Computed values

corundum-type In2O3 (R-3c), (0001) surface, 4.9 Å film by HSE06@PBE -> calculated minimum direct energy gap 2.659 eV; vs measured: bulk In2O3 (Ia-3): optical gap = 3.7 eV (roughly, the onset of strong absorption, above a weak onset, at an unstated temperature)
ordered Ge0.5Si0.5O2 (P2_1, monoclinic), (1 0 0) surface plane, 8.8 Å slab by HSE06@PBE -> calculated minimum direct energy gap 6.030 eV
3C-SiC, (1 1 0) surface plane, H-passivated thin film, t = 13.9 Å by r²SCAN+D3(BJ) -> calculated minimum direct energy gap 2.145 eV; vs measured: bulk SiC (cubic, F-43m): smallest direct gap = 6.0 eV (300 K)
MgO (Fm-3m, cubic) by PBE0@PBE -> calculated minimum direct energy gap 6.903 eV; vs measured: band gap = 7.7 eV (approximate)
Ga3P2As (I-4m2) by HSE06@PBE -> calculated minimum direct energy gap 2.184 eV
β-InSe (P6_3/mmc, hexagonal), freestanding sheet, 3 layers thick by HSE06@PBE -> calculated minimum direct energy gap 1.431 eV; vs measured: bulk InSe (P63/mmc): band gap = 1.28 eV
CdI2-type MgBr2 (P-3m1, trigonal) by HSE06@PBE -> calculated minimum direct energy gap 5.553 eV; vs measured: band gap = 8.2 eV
α-GeSe (Pnma), sheet, 1 layer by r2SCAN -> calculated minimum direct energy gap 1.302 eV; vs measured: GeSe (Pnma): smallest direct gap = 1.52 eV (nanostructure, 4 layers, diffuse reflectance)
ordered Mg0.5Zn0.5S0.5Se0.5 (P3m1, trigonal), (11-20) surface plane, 10.0 Å slab by r2SCAN -> calculated minimum direct energy gap 3.064 eV
rhombohedral GeTe by HSE06@PBE -> calculated minimum direct energy gap 1.057 eV
In3Al2As5 (Imm2), (100) surface, 6.3 Å film by HSE06@PBE -> calculated minimum direct energy gap 1.165 eV
ScZnInO4 (R3m, rhombohedral) by r2SCAN -> calculated minimum direct energy gap 2.365 eV
Na4SbVAs4 (I222, orthorhombic), (0 1 0) surface plane, 7.0 Å slab by PBE -> calculated minimum direct energy gap 0.429 eV
Ga2AlN3 (Immm, orthorhombic), (0 1 0) surface plane, 6.2 Å slab by PBE0@PBE -> calculated minimum direct energy gap 2.834 eV; vs measured: Ga2AlN3 (alloy, P63mc): band gap = 4.09 eV (film, photoluminescence peak)
ordered PbS0.5Se0.5 (P4/mmm, tetragonal), (1 1 0) surface plane, 12.2 Å slab by PBE -> calculated minimum direct energy gap 1.161 eV; vs measured: bulk PbS0.5Se0.5 (alloy, Fm-3m): band gap = 0.33 eV (300 K)
wurtzite MgTe (P63mc), (10-10) surface, 4.0 Å film by LDA -> calculated minimum direct energy gap 2.827 eV; vs measured: bulk MgTe (β, wurtzite, P63mc): band gap = 3.49 eV (direct)